crystal & symmetry & case & method & remark & result & experiment \\
\hline
MgZn2O3 & Pm & neutral Mg vacancy (site 2 of 2), 24-atom cell & HSE & - & computed widest gap near the Fermi level 1.950 eV; computed gap between filled and empty levels 0.280 eV; net spin moment of the cell 2 μB; largest spin moment on one atom 0.563 μB & MgZn2O3 (alloy, P63mc): band gap 3.99 eV (film, optical transmission) \\
CsCoC$_4$O$_4$ & I$\bar{4}$ & neutral V$_{\mathrm{Co}}$ defect, 40-atom cell & evGW@r²SCAN & - & computed widest gap near the Fermi level 3.276 eV; computed gap between filled and empty levels 3.115 eV & - \\
Sc$_2$In$_3$Ga$_3$N$_8$ & Cm & - & HSE & - & computed widest gap near the Fermi level 2.242 eV; computed gap between filled and empty levels 2.242 eV & - \\
Al2B3N5 & I-4m2 & Si substituting for B (site 2 of 2), 6.67% Si & mTASK & - & computed widest gap near the Fermi level 3.689 eV; computed gap between filled and empty levels 0.000 eV & - \\
CdSn$_3$Zn$_2$O$_6$ & Pm & neutral V$_{\mathrm{Sn}}$ defect (site 1 of 3), 24-atom cell & HISS & - & computed widest gap near the Fermi level 1.562 eV; computed gap between filled and empty levels 1.562 eV & - \\
4H-SiC & - & Ni$_{\mathrm{Si}}$ defect (site 2 of 2), 1 in 16 & PBEsol+SOC & doubtful: the moment doesn't fit the electron count, so bands are partly filled on this k-mesh & computed widest gap near the Fermi level 0.682 eV; computed gap between filled and empty levels 0.000 eV & undoped SiC (4H, P63mc): band gap 3.23 eV (indirect) \\
Ca$_3$MoO$_6$ & R$\bar{3}$ & S$_{\mathrm{O}}$ defect (site 1 of 2), 1 in 24 & DD-r²SCANH & - & computed widest gap near the Fermi level 4.181 eV; computed gap between filled and empty levels 4.181 eV & - \\
In$_2$GaAl$_3$Sb$_6$ & Pmm2 & - & DD-r²SCANH & - & computed widest gap near the Fermi level 1.237 eV; computed gap between filled and empty levels 1.237 eV & - \\
Fr$_5$AgSb$_2$ & R$\bar{3}$m & - & mTASK & - & computed widest gap near the Fermi level 2.419 eV; computed gap between filled and empty levels 2.419 eV & - \\
YScIn2N4 & P2/m & - & r²SCAN+D3(BJ) & - & computed widest gap near the Fermi level 2.200 eV; computed gap between filled and empty levels 2.200 eV & - \\
SrCaHgP2 & Cmc21 & neutral P-on-Hg antisite, 30-atom cell & r²SCAN+D3(BJ) & - & computed widest gap near the Fermi level 0.340 eV; computed gap between filled and empty levels 0.000 eV & - \\
RaCo$_2$F$_6$ & P$\bar{3}$1m & - & GGA-PBEsol & - & computed widest gap near the Fermi level 1.067 eV; computed gap between filled and empty levels 0.320 eV & - \\
MgAl10O16 & R3m & neutral O vacancy (site 4 of 8), 27-atom cell & WC & - & computed widest gap near the Fermi level 2.520 eV; computed gap between filled and empty levels 2.520 eV & - \\
BaYAgS$_2$Se & Cmcm & As$_{\mathrm{Se}}$ defect, 1 in 6 & M05 & - & computed widest gap near the Fermi level 1.607 eV & - \\
Ca$_2$SiS$_4$ & Ama2 & neutral O$_{\mathrm{i}}$ defect, 28-atom cell & HSE & - & computed widest gap near the Fermi level 3.786 eV; computed gap between filled and empty levels 3.786 eV & - \\
In$_3$GaAl$_3$N$_7$ & Cm & neutral Ga$_{\mathrm{Al}}$ defect (site 3 of 3), 42-atom cell & HISS & - & computed widest gap near the Fermi level 2.843 eV; computed gap between filled and empty levels 2.843 eV & - \\
Sc$_2$Ga$_3$Al$_3$N$_8$ & Pm & - & HSE & - & computed widest gap near the Fermi level 4.106 eV; computed gap between filled and empty levels 4.106 eV & - \\
Pb6Cd2SeTe7 & Pm & - & r²SCAN+rVV10 & - & computed widest gap near the Fermi level 0.563 eV; computed gap between filled and empty levels 0.563 eV & - \\
LiScPb2O6 & R3 & - & HSE & - & computed widest gap near the Fermi level 2.267 eV; computed gap between filled and empty levels 2.267 eV & - \\
cubic CsVF$_3$ & - & neutral Vac$_{\mathrm{Cs}}$ defect, 40-atom cell & GGA-PBEsol & - & computed widest gap near the Fermi level 1.411 eV; computed gap between filled and empty levels 0.000 eV & - \\
cubic double perovskite Sr$_2$AlNbO$_6$ & - & In$_{\mathrm{Nb}}$ defect, 1 in 4 & r²SCANh & doubtful: the run may have ended in a false, metastable or unconverged electronic or spin state & computed widest gap near the Fermi level 3.817 eV; net spin moment of the cell 0.500 μB; largest spin moment on one atom 0.052 μB & - \\
Ag$_2$InAlTe$_4$ & I$\bar{4}$ & Pb$_{\mathrm{In}}$ defect, 1 in 5 & LDA & - & computed widest gap near the Fermi level 0.432 eV; computed gap between filled and empty levels 0.000 eV & - \\
monoclinic ZrO$_2$ & P2$_1$/c & - & HISS & - & computed widest gap near the Fermi level 6.153 eV; computed gap between filled and empty levels 6.153 eV & band gap 5.5 eV \\
YCuOSe & P4/nmm & - & GW (G₀W₀@PBEsol) & - & computed widest gap near the Fermi level 2.047 eV; computed gap between filled and empty levels 2.047 eV & optical gap 2.58 eV (polycrystal, bulk sample) \\
BaPbHf$_2$O$_6$ & Imm2 & N$_{\mathrm{O}}$ defect (site 1 of 3), 1 in 18 & DD-PBE0 & doubtful: the run may have ended in a false, metastable or unconverged electronic or spin state & computed widest gap near the Fermi level 3.095 eV; computed gap between filled and empty levels 0.051 eV; largest spin moment on one atom 0.711 μB & - \\
Cu$_2$MoCl$_6$ & - & neutral V$_{\mathrm{Cl}}$ defect in a sheet, 36-atom cell & HSE & - & computed widest gap near the Fermi level 1.086 eV; computed gap between filled and empty levels 0.422 eV; net spin moment of the cell 9 μB; largest spin moment on one atom 2.048 μB & - \\
NaAg$_3$S$_2$ & Fd$\bar{3}$m & - & HSE & - & computed widest gap near the Fermi level 1.820 eV; computed gap between filled and empty levels 1.820 eV & - \\
BaHfN$_2$ & P4/nmm & - & r²SCAN50 & - & computed widest gap near the Fermi level 4.957 eV; computed gap between filled and empty levels 4.957 eV & band gap 2.17 eV (polycrystal, optical absorption edge) \\
Ga6P4SbAs & C222 & - & GW (G₀W₀@r²SCAN) & - & computed widest gap near the Fermi level 1.460 eV; computed gap between filled and empty levels 1.460 eV & - \\
Na2TeO3 & P21/c & - & TASK & - & computed widest gap near the Fermi level 4.556 eV; computed gap between filled and empty levels 4.556 eV & - \\
Al$_2$Te$_2$BrI & Cm & As$_{\mathrm{Te}}$ defect (site 1 of 2), 1 in 12 & LDA & - & computed widest gap near the Fermi level 1.735 eV; computed gap between filled and empty levels 0.000 eV & - \\
Mg$_2$Pb$_5$S$_7$ & C2/m & neutral V$_{\mathrm{S}}$ defect (site 3 of 4), 42-atom cell & vdW-DF3-opt1 & - & computed widest gap near the Fermi level 0.277 eV; computed gap between filled and empty levels 0.277 eV & - \\